Simulation summary

1. silver chromium diselenide (AgCrSe2) (space group #160), (10-11)-layered antiferromagnetic order: WC calculated E_gap 0.29 eV [expt.: AgCrSe2 (ordered layered phase, R3m): band gap 0.5 eV (single crystal, optical conductivity from reflectivity)]
2. ordered Ge0.375Si0.625 (space group #8), +3% equibiaxial strain in (100), other strain components zero: PBE calculated E_gap 0.23 eV
3. Ag2BiO3 (space group #7), +1.12% [100]/[010] shear strain: HSE03 calculated E_gap 1.44 eV [expt.: Ag2BiO3 (Pnn2): optical gap 1.25 eV (roughly, at an unstated temperature, by spectroscopic ellipsometry, on a polycrystal)]
4. KLaHf2O6 (space group #225): HSE06@PBE (remark: doubtful) calculated E_gap 6.28 eV
5. NaSn2As2 (space group #166): PBE calculated E_gap 0.00 eV [expt.: band gap 0 eV (a metal, no gap)]
6. rock-salt strontium telluride, uniaxial strain ∥ [111]: -1%: GW (G0W0@PBE) calculated E_gap 2.85 eV [expt.: unstrained SrTe (Fm-3m): smallest direct gap 3.6 eV (optical spectroscopy)]
7. BaPb2As2O8 (space group #1), under biaxial strain of -1% in the (010) plane: GLLB-SC calculated E_gap 5.42 eV
8. ST12 germanium: HSE06 calculated E_gap 1.01 eV
9. Li2SbNbO6 (space group #123): HSEsol calculated E_gap 2.59 eV
10. Ga4TeSe2S (space group #8), under biaxial strain of -2.4% in the (001) plane: HSE06@PBE calculated E_gap 0.79 eV
11. PTaO4 (space group Cmmm), +1% uniaxial strain along [010]: HSE06 calculated E_gap 0.00 eV
12. Zr2S3Se (space group Imm2): PBEsol calculated E_gap 0.00 eV